DFT results

Formula, Symmetry, Case, Method, Remark, Result, experimental value
RuCuAl4, #123, -, DFT-PBEsol, -, atomic volume 16.4 Å3/atom, -
tetragonal CsAuCl3 perovskite, #139, -, DFT (r2SCAN), -, a 7.453 Å; c-axis length 10.96 Å; density 4.761 g/cc; mean nearest-neighbour (NN) spacing 2.611 Å, "a = 7.49, c = 10.87 Å (tetragonal perovskite superlattice)"
boron nitride (BN), #187, -, vdW-DF-C09, -, Hill shear modulus 106.9 GPa; Hill-averaged Young's modulus 261.8 GPa; single-crystal elastic constant C11 951.4 GPa; single-crystal elastic constant C12 229.3 GPa; single-crystal elastic constant C13 -0.31 GPa, "BN (hexagonal, P63/mmc): Young's modulus 33.8 GPa (ceramic, 298 K, hot-pressed, perpendicular to pressing direction); BN (zincblende, F-43m): shear modulus 399 GPa (single crystal, Brillouin scattering)"
La2LuAlO6, P-6m2, -, DFT (r2SCAN), -, ΔEf -3.59 eV per atom, -
W2Co2CuAl3, Pmmm, "+1.5% biaxial strain in the (100) plane, other dimensions held", DFT-PBE, -, mean nearest-neighbour (NN) spacing 2.590 Å; shortest bond length from W to its first coordination sphere 2.574 Å; largest W–ligand distance in the first coordination shell 2.802 Å, -
Li2TaSbO6, #148, -, SevenNet-0 (machine-learned potential), -, softest optical mode frequency at q = 0 (negative if unstable) 133.7 cm⁻¹, -
NaAgCl2, #123, "(110) plane strained biaxially by +2.4%, remaining dimensions unchanged", PBE0@PBE, -, theoretical VBM–CBM gap 3.58 eV, -
Na4AgAlSn2, #12, +1% uniaxial deformation along [001], PET-OMAD-S (machine-learned potential), -, strain energy Es 0.322 meV atom⁻¹; uniaxial stress (tension positive) 0.379 GPa, -
HfPtSe2Te2, #10, at 2 GPa, r2SCAN+rVV10, -, N(E) within ~0.2 eV of EF 0.202 states/eV per atom, -
MgGaCH, #123, -, SevenNet-l3i5 (machine-learned potential), -, Hill shear modulus 37.01 GPa; Hill-averaged Young's modulus 101.7 GPa; single-crystal elastic constant C11 232.5 GPa; single-crystal elastic constant C12 79.94 GPa; single-crystal elastic constant C13 94.56 GPa; single-crystal elastic constant C33 207.5 GPa, -
NaNbO3, R3c, -, DFT-PBEsol, -, electron band mass 0.85 m_0, -
yttrium oxytelluride (Y2O2Te), #139, -, revPBE, -, electron band mass 1.90 m_0, -
AlBNSb, #160, -, DFT (LDA), -, N(E) within ~0.2 eV of EF 0.152 states/eV per atom, -
SnGe3Te4, #12, -, DFT (r2SCAN), -, density 6.270 g/cc; mean nearest-neighbour (NN) spacing 2.972 Å; a 14.23 Å; lattice parameter b 4.293 Å; c-axis length 7.460 Å; lattice parameter β (conventional cell) 100.2 degrees, -
MgCdSTe, #156, "biaxial ε∥ = +3%, (0001) plane", PW91, -, strain energy Es 10.95 meV atom⁻¹; average in-plane stress (tensile positive) 1.920 GPa, -
beta-CdP2, P43212, -, DFT-PBE, doubtful: it includes the strain energy of another functional's geometry, ΔEf -0.18 eV per atom, -
In2NAs, #156, "biaxial ε∥ = -0.5%, (10-10) plane", PET-OMAD-S (machine-learned potential), -, strain energy Es 0.424 meV atom⁻¹; average in-plane stress (tensile positive) -0.611 GPa, -
AlLaFe2O6, R3, -, r2SCAN0, -, net spin moment 0.00 Bohr magnetons per atom, -
rutile zinc fluoride, #136, -, DFT (r2SCAN), without LO-TO splitting, ω_max(Γ) 522 cm⁻¹, highest zone-centre phonon 522 cm⁻¹ (polarized Raman scattering at room temperature)
InGa3Al2N6, Cm, +0.5% biaxial strain in the (001) plane, PET-MAD-S 1.6 (machine-learned potential), -, atomic volume 11.8 Å3/atom, -
CoAuGeSi, #31, "biaxial ε∥ = -1.2%, (010) plane", rev-vdW-DF2, -, theoretical VBM–CBM gap 0.00 eV, -
"iron(II,III) sulfide (Fe3S4)", #216, -, DFT-PBEsol, -, net spin moment 0.43 Bohr magnetons per atom, "Fe3S4 (Fd-3m): saturation moment per atom 0.4843 μB (powder, 10 K, magnetometry)"
Ti3VO6, R3, -, DFT (r2SCAN), doubtful: it includes the strain energy of another functional's geometry, ΔEf -3.04 eV per atom, -
Nb3ZrO8, #65, "biaxial ε∥ = +2.4%, (010) plane", DFT-PBEsol, -, theoretical VBM–CBM gap 0.00 eV, -